How well do first-principles methods describe NaAg(NO2)2 (Fdd2)?

Volume
- calculated, r2SCAN: 13.72 Å³/atom
- calculated, PBEsol: 13.97 Å³/atom
- measured: 14.39 Å³/atom (diffraction)

Density
- calculated, PBEsol: 3.312 g/cm³
- calculated, r2SCAN: 3.37 g/cm³
- measured: 3.26 g/cm³ (II, 298 K)